Calculated properties

1. ZrNbCGa (space group P-3m1, trigonal): DFT-PBEsol volume 15.3 Å³ per atom
2. perovskite strontium ferrate(IV), +1.5% biaxial strain parallel to (110): DFT-PBEsol volume 11.1 Å³ per atom
3. MgV2O6 (magnesium metavanadate) (space group C2/m, monoclinic), at p = 4 GPa: TM volume 10.6 Å³ per atom [expt.: MgV2O6 (C2/m) at ambient pressure: volume = 11.28 Å³/atom (diffraction)]
4. Na3Li5S4 (space group Pm): DFT-r2SCAN volume 17.9 Å³ per atom
5. In3Al2AsN2P2 (space group Cm, monoclinic): DFT-HSE06 volume 19.1 Å³ per atom
6. NaAu3ZrTe4 (space group P-43m, cubic): MS1 volume 30.3 Å³ per atom
7. CuInSe2 (space group P3m1): PET-OMAD-S (machine-learned potential) volume 24.0 Å³ per atom [expt.: CuInSe2 (I-42d): volume = 24.29 Å³/atom (diffraction)]
8. SrMgIn2 (space group Fm-3m, cubic): DFT-PBEsol volume 26.7 Å³ per atom
9. ZnInGaGeN4 (space group Pm, monoclinic): HISS+SOC volume 12.1 Å³ per atom
10. Zn2MgO3 (space group P-3m1, trigonal): PBEsol+D3(BJ) volume 9.4 Å³ per atom
11. B2 PdIn, +1.6% uniaxial deformation along [110]: DFT-PBEsol volume 17.2 Å³ per atom
12. LiNbO3-type magnesium titanium trioxide: r2SCAN+D3(BJ) volume 10.1 Å³ per atom [expt.: MgTiO3 (R-3): volume = 10.26 Å³/atom (diffraction)]
13. CsIBr2 (cesium dibromoiodate(I)) (space group P6_3/mmc, hexagonal): rev-vdW-DF2 volume 61.0 Å³ per atom
14. HfSi3C4 (space group P-4m2, tetragonal): SevenNet-0 (machine-learned potential) volume 11.7 Å³ per atom
15. Y6SnGeC2 (space group Fm-3m, cubic): WC volume 22.2 Å³ per atom
16. InAl5P4Sb2 (space group P3m1): DFT-r2SCAN volume 24.0 Å³ per atom